When Hf2GeTe2 (P-3m1) is calculated with r²SCAN+rVV10, the net spin moment is 0.0 μ_B/atom.
When rock-salt KBr (Fm-3m) is calculated with HSE06 hybrid DFT, the net spin moment is 0.0 μ_B/atom.
When In2Se3 (orthorhombic) is measured, the density is 5.67 g/cm³. When In2Se3 (phase not stated) is measured, the cohesive energy is 3.05 eV per atom (heats of formation). We ran r²SCAN+rVV10 on In<sub>2</sub>Se<sub>3</sub> (Cc) and found that its volumetric mass density is 5.32 g/cm3, its energy relative to the most stable decomposition products is 9 meV per atom and its cohesive energy is 3.34 eV atom⁻¹.
We ran optB86b-vdW on SnI<sub>2</sub> (C2/m) and found that its V/N is 41 Å3/atom.
When NbK<sub>4</sub>Se<sub>4</sub>F (P-43m) is calculated with HSE06 hybrid DFT, the calculated electronic band gap is 3.0 eV.
We ran optB86b-vdW on GaBiCl<sub>4</sub> (Cm) and found that its V/N is 29 Å3/atom.
Experimentally, NbLi3O4 (C2/m) has a volume of 9.48 Å³/atom (300 K, diffraction). When NbLi<sub>3</sub>O<sub>4</sub> (Pmn2<sub>1</sub>) is calculated with HSE06 hybrid DFT, the V/N is 11 Å3/atom.
In the lab, Cs3VO8C (Cm) shows a volume of 18.91 Å³/atom (296 K, diffraction). We ran r2SCAN meta-GGA on Cs<sub>3</sub>VO<sub>8</sub>C (Cm) and found that its V/N is 19 Å3/atom.
We ran r2SCAN meta-GGA on Al<sub>9</sub>Co<sub>3</sub>Y<sub>2</sub> (Cmcm) and found that its net spin moment is 0.0 μ_B/atom.
We ran the Bethe-Salpeter equation (on r²SCAN's bands) on Cs<sub>2</sub>MgTe<sub>2</sub>O<sub>6</sub> (R-3m) and found that its BSE binding energy of the lowest singlet exciton is 1.377 eV, its splitting between the lowest singlet and the lowest bright exciton is 0.000 meV, its first bright exciton's total oscillator strength is 2.04 per nm³ and its exciton singlet–triplet splitting is 706.9 meV.
When AlGaTe<sub>2</sub> (R3m) is calculated with r²SCAN+D4, the formation enthalpy is -0.4 eV atom⁻¹.
We ran Boltzmann equation in r²SCAN on UTl<sub>6</sub>O<sub>12</sub> (R-3) (temperature: 300) and found that its average κ<sub>L</sub> at room temperature (BTE, r2SCAN) is 2.42 W/m·K, its κ<sub>lat</sub> along the lowest-conductivity axis (T = 300 K, BTE, r²SCAN) is 2.22 W/m·K and its κ<sub>ph</sub> anisotropy ratio (max/min, 300 K, r2SCAN-BTE) is 1.27.
We ran Boltzmann equation in PET-MAD, on a structure that the potential relaxed and DFT didn't on LaNaO<sub>2</sub> (I4<sub>1</sub>/amd) (temperature: 300) and found that its average lattice thermal conductivity at room temperature from the Boltzmann transport equation with a machine-learned potential is 4.71 W/m·K, its MLIP-BTE lattice thermal conductivity κ<sub>L</sub> in the best-conducting direction at room temperature is 5.09 W/m·K, its min. principal κ<sub>L</sub> (300 K, BTE, MLIP) is 3.96 W/m·K, its MLIP-based Boltzmann-transport lattice thermal conductivity anisotropy (highest/lowest direction) at room temperature is 1.28, its MLIP-BTE average κ<sub>lat</sub> at room temperature with no isotope scattering is 4.72 W/m·K and its mean relative phonon linewidth at room temperature (BTE, machine-learning potential) is 3.8 %.
We ran r²SCAN+rVV10 on K2RuPbH6 (Fm-3m) and found that its net spin moment is 0.0 μ_B/atom.
When FeTeSe (Pmn21) is calculated with r2SCAN meta-GGA, the formation enthalpy is -0.2 eV atom⁻¹.
We ran HSE06 hybrid DFT on KRbTe<sub>2</sub> (P6<sub>3</sub>/mmc) and found that its calculated minimum direct energy gap is 1.46 eV.
When Pb<sub>3</sub>Tl (Pm-3m) is calculated with DFT (PBEsol), the ω<sub>log</sub> is 5.3 meV, the London penetration depth λ<sub>L</sub> in the clean limit is 34 nm, the ξ<sub>0</sub> (clean limit) is 185 nm, the superconducting gap anisotropy on the Fermi surface is 32 % and the λ × mean-squared phonon energy is 40 meV².
When Zn5Sb2Br4 (I-4) is calculated with r²SCAN+rVV10, the V/N is 28 Å3/atom.
We ran r2SCAN meta-GGA on Pt<sub>2</sub>B (P4/mmm) (no spin) and found that its V/N is 13 Å3/atom.
When TeO2 (alpha-TeO2 (paratellurite), P41212) is measured, the smallest direct gap is 3.79 eV (powder, diffuse reflectance spectroscopy). We ran HSE06 hybrid DFT on TeO<sub>2</sub> (P2<sub>1</sub>/c) and found that its calculated minimum direct energy gap is 4.72 eV.
We ran isotropic Eliashberg theory in r²SCAN on SnLi<sub>3</sub> (Fm-3m) and found that its superconducting critical temperature T<sub>c</sub> from the isotropic Eliashberg equations is 0.5 K.
When SnCsF<sub>3</sub> (R3c) is calculated with HSE06 hybrid DFT, the calculated minimum direct energy gap is 4.76 eV.
When B2O3 (amorphous) is measured, the thermal conductivity is 0.52 W/(m K) (298 K, hot-wire). When β-B2O3 (Cmc21) is calculated with Boltzmann equation in r²SCAN, the average κ<sub>L</sub> at room temperature (BTE, r2SCAN) is 110.97 W/m·K.
When GaGeTe (P-3m1) is calculated with r²SCAN+rVV10, averaged at 300 K, the average effective mass of holes is 0.39 m_e.